Crystal & Space group & experiment & Functional & Remark & Result \\
\hline
Nb3As & Pm-3n & - & TPSS & - & N(E) within ~0.4 eV of E$_{F}$ 0.695 states/eV per atom \\
monoclinic ordered TiTa$_{0.5}$Nb$_{0.5}$Si$_{4}$ & Pm & - & MS2 & - & N(E) within ~0.4 eV of E$_{F}$ 0.390 states/eV per atom \\
L10-ordered FePt & - & ordered moment 2.8 μB (for Fe, by neutron diffraction, on a bulk sample) & PBEsol & not the ground state & N(E) within ~0.4 eV of E$_{F}$ 1.180 states/eV per atom; largest atomic spin magnetic moment 2.817 μ_B \\
Nb2S3Se & P-6m2 & - & optB88-vdW & doubtful & N(E) within ~0.4 eV of E$_{F}$ 0.706 states/eV per atom \\